Computed values

r2SCAN meta-GGA gives ε-Ti2N (space group P42/mnm) a lattice constant a of 4.943 Å, a lattice constant c of 3.028 Å, a density of 4.927 g/cm³, a mean distance to the nearest neighbour of 2.075 Å, a shortest distance from Ti to its first shell of neighbours of 2.075 Å and a longest distance from Ti to its first shell of neighbours of 2.076 Å. In experiments on it, a = 4.94, c = 3.03 Å (ε, tetragonal) and the density is 4.913 g/cm³ (X-ray density).

GGA-PBEsol predicts that Ti4AgCu3 (space group #38) (+2% equibiaxial strain in (001)) has a lattice constant a of 3.173 Å, a lattice constant b of 6.376 Å, a lattice constant c of 11.65 Å, a density of 6.904 g/cm³, a mean distance to the nearest neighbour of 2.615 Å and a shortest distance from Ag to its first shell of neighbours of 2.686 Å.

GGA-PBEsol predicts that Ni3Sb2PBr (space group #5) has a lattice constant a of 11.08 Å, a lattice constant b of 7.804 Å, a lattice constant c of 7.821 Å, a density of 7.333 g/cm³, a mean distance to the nearest neighbour of 2.323 Å and a β of the conventional cell of 134.7 °.

GGA-PBEsol gives 8H-zinc sulfide a lattice constant a of 3.788 Å, a lattice constant c of 24.77 Å, a density of 4.206 g/cm³, a mean distance to the nearest neighbour of 2.320 Å, a shortest distance from S to its first shell of neighbours of 2.319 Å and a longest distance from S to its first shell of neighbours of 2.325 Å. As measured, it has a = 3.82, c = 24.96 Å (8H). As measured, ZnS (hexagonal, P63mc) has a density of 3980 kg/m³ (298 K).

PBE+U predicts that Cs2SrCo2F8 (space group R-3m) has a lattice constant a of 6.272 Å and a lattice constant c of 22.91 Å.

GGA-PBE gives In5S5Cl (space group #11) (+1.5% equibiaxial strain in (001)) a lattice constant a of 9.212 Å, a lattice constant b of 4.044 Å, a lattice constant c of 15.09 Å, a density of 4.559 g/cm³, a mean distance to the nearest neighbour of 2.657 Å and a shortest distance from S to its first shell of neighbours of 2.541 Å. Experiment gives In5S5Cl (P21/m) a = 8.927, b = 3.906, c = 14.951 Å (X-ray diffraction, on the paper's own axes).

rev-vdW-DF2 predicts that Pb2Bi2Se5 (space group #164) has a lattice constant a of 4.247 Å, a lattice constant c of 16.78 Å, a density of 7.777 g/cm³ and a mean distance to the nearest neighbour of 2.982 Å. When it is measured, a = 4.22, c = 16.42 Å (Pb2Bi2Se5 type).

GGA-PBEsol gives hcp Co (space group P63/mmc) (at 5 GPa) a lattice constant a of 2.442 Å, a lattice constant c of 3.942 Å, a density of 9.617 g/cm³, a mean distance to the nearest neighbour of 2.423 Å, a shortest distance from Co to its first shell of neighbours of 2.423 Å and a longest distance from Co to its first shell of neighbours of 2.442 Å. Experimentally, Co (hcp, P63/mmc) at ambient pressure has a = 2.507, c = 4.072 Å (298 K) and a density of 8.86 g/cm³ (293 K).